DFT results

crystal  space group  case  theory  result  experimental value
titanium oxide Ti6O  P-31m  (11-20) biaxial strain, ε = +2%  BEEF-vdW  volume 15.7 Å³/atom  unstrained Ti6O (P-31m): volume = 15.43 Å³/atom (diffraction)
rubidium lithium zinc sulfide RbLiZnS2  C2/c  +4.5% (100) biaxial strain, out-of-plane dimension fixed  HISS  theoretical smallest direct gap 3.848 eV  -
francium iridium fluoride FrIrF6  R-3  -  HSE06  net moment 0.25 μB/atom  -
RuGa2  Fddd  +1% biaxial strain in the (100) plane  PET-OMAD-S (machine-learned potential)  energy relative to the unstrained cell 2.871 meV/atom; mean in-plane stress, positive in tension 3.283 GPa  -
D03 Fe3Ga  -  -  r²SCAN-L  net moment 1.70 μB/atom  -
magnesium silver indium selenide Mg2AgInSe4  I-42m  -  r²SCAN0  theoretical smallest direct gap 3.114 eV  -
Ga7P3As2Sb2  R3m  +1.2% shear strain between [11-20] and [0001]  PET-OMat-S (machine-learned potential)  energy relative to the unstrained cell 0.362 meV/atom; shear stress 0.395 GPa  -
cesium rubidium tin oxide CsRbSn2O3  C2  -  HSE06  theoretical smallest direct gap 2.186 eV  -
Al3PAs2  Imm2  at 2 GPa  PBEsol  theoretical band gap 1.27 eV  -
L12 Ni3Sn  Pm-3m  +1.5% biaxial strain in the (001) plane  PET-MAD-S 1.6 (machine-learned potential)  lowest optical phonon at the zone centre (negative if imaginary) 142.5 cm⁻¹  -
calcium magnesium oxide Ca2MgO3  Immm  -  evGW0@r²SCAN  theoretical smallest direct gap 6.593 eV  -
Sc4PSb3  Cmmm  -  r2SCAN  volume 23.7 Å³/atom  -